DFT results

Within PW91, Pb3TiZr2O9 (space group Cmmm) is found to have a calculated minimum direct energy gap of 2.547 eV.

orthorhombic SiO2 (space group Ima2, orthorhombic) ((001) plane strained biaxially by -1%) was studied in DFT (PBEsol), where its longest center-to-vertex distance in the O coordination polyhedron equals 1.624 Å and its ε⊥ (normal to the (001) plane) equals -0.143 %.

tetragonal Al3Sb (space group I4/mmm, tetragonal) was studied in PET-OMat-S (machine-learned potential), where its lowest zone-centre optic mode frequency (negative when imaginary) equals -61.78 cm-1.

bcc Mg was studied in DFT (PBEsol) (remark: doubtful: it includes the strain energy of another functional's geometry), where its energy relative to hcp equals 30.87 meV/atom.

Within DFT (PBE), orthorhombic Tl2Ba2CuO6 (space group Cmce, orthorhombic) ((001) plane strained biaxially by -1.6%) is found to have a calculated band gap Eg of 0.00 eV.

Within AM05, 2H delafossite CuGaO2 ((0001) plane strained biaxially by +0.8%) is found to have a calculated minimum direct energy gap of 1.522 eV. Experimentally, CuGaO2 (Pna21) has an optical gap of 1.47 eV (at an unstated temperature, by diffuse reflectance, on a powder).

face-centered cubic Ti was studied in EAM (force field), where its Voigt–Reuss–Hill shear modulus equals 34.01 GPa, its modulus of elasticity (Hill average) equals 91.51 GPa, its elastic modulus C11 equals 119.9 GPa, its elastic modulus C12 equals 87.79 GPa and its elastic modulus C44 equals 55.97 GPa. When Ti (P63/mmc) is measured, the Young's modulus is 110 GPa (approximate). When Ti (α, P63/mmc) is measured, the shear modulus is 45.6 GPa.

beta-PbO2 (+1.6% [110] uniaxial strain) was studied in PET-OMat-S (machine-learned potential), where its mean atomic volume equals 15.0 Å^3/atom. Experiment gives unstrained PbO2 (P42/mnm) a volume of 13.88 Å³/atom (diffraction).

Within DFT (PBEsol), MgZnSe2 (space group P3m1) is found to have a bulk modulus B0 of 55 GPa.

CdZn4S5 (space group R3m) (-1.2% biaxial strain in the (0001) plane) was studied in DFT (PBEsol), where its strain energy Es equals 2.851 meV/atom and its ⟨σ∥⟩ (tension positive) equals -1.713 GPa.

BaCaTi2O6 (space group P4/mmm) (+0.75% biaxial strain in the (001) plane) was studied in rigid-ion Morse (force field), where its strain energy Es equals 1.061 meV/atom and its ⟨σ∥⟩ (tension positive) equals 1.847 GPa.

1T-PtSe2 (space group P-3m1) (-1.5% biaxial strain in the (0001) plane) was studied in PBE+D3(BJ), where its lowest zone-centre optic mode frequency (negative when imaginary) equals 163.7 cm-1.

wurtzite BAs (+2% biaxial strain in (0001), no Poisson relaxation) was studied in DFT (PBE), where its static dielectric constant κ equals 9.9.

Within DFT (PBE), monoclinic InGaO3 (space group Cm, monoclinic) (-2.4% [010] uniaxial strain) is found to have a mean atomic volume of 12.5 Å^3/atom. As measured, unstrained InGaO3 (P63/mmc) has a volume of 11.42 Å³/atom (diffraction).

Within DFT (LDA), cubic Mn3ZnN (space group Pm-3m, cubic) is found to have a D(E) averaged from about 0.2 eV below to about 0.2 eV above EF of 0.933 states/eV per atom, a spin polarisation of the electronic states near the Fermi level of -5.51 % and a maximum local spin moment of 1.017 μ_B. As measured, Mn3ZnN (Pm-3m) has an ordered moment of 0.617 μB (cubic, for Mn, 4.2 K, Mn I site).

Within DFT (PBE), μ-Nb7Ni6 ((0001) plane strained biaxially by +2%) is found to have a mean atomic volume of 14.9 Å^3/atom.

A sheet of PtS2 (+4.8% biaxial strain in its plane) was studied in DFT (LDA), where its strain energy Es equals 56.37 meV/atom and its average in-plane stress (tensile positive) equals 4.876 N/m.

Within HSEsol, a freestanding sheet of NiSnO2Cl2 (uniaxial Δa/a0 = +1.5% at fixed transverse dimensions, with a the shortest lattice vector) is found to have a maximum local spin moment of 1.664 μ_B.

monoclinic Ta2Nb3C5 (space group C2/m, monoclinic) was studied in DFT (PBEsol), where its ΔEf equals -0.66 eV atom⁻¹.

monoclinic Pt2Ni2GeSi3 (space group Pm, monoclinic) ((100) plane strained biaxially by -0.8%) was studied in PET-OMat-S (machine-learned potential), where its strain energy Es equals 0.882 meV/atom and its ⟨σ∥⟩ (tension positive) equals -1.289 GPa.

monoclinic Ge4SSeTe2 (space group Pm, monoclinic) was studied in DFT (LDA), where its electron effective mass m* equals 0.21 mₑ.

orthorhombic HfNiGeSi (space group Pmn21, orthorhombic) ((010) plane strained biaxially by -1.2%) was studied in DFT (PBEsol), where its D(E) averaged from about 0.2 eV below to about 0.2 eV above EF equals 0.289 states/eV per atom, its strain energy Es equals 2.967 meV/atom and its ⟨σ∥⟩ (tension positive) equals -2.761 GPa.

cubic Ni2Si (space group Fm-3m, cubic) was studied in DFT (LDA), where its D(E) averaged from about 0.2 eV below to about 0.2 eV above EF equals 0.674 states/eV per atom and its avg. Fermi velocity vF equals 4.545 10⁵ m/s.

CuCrO2 (space group C2/m) was studied in mBJ (remark: doubtful), where its harmonic average of the effective mass of holes over crystal directions equals 1.467 mₑ.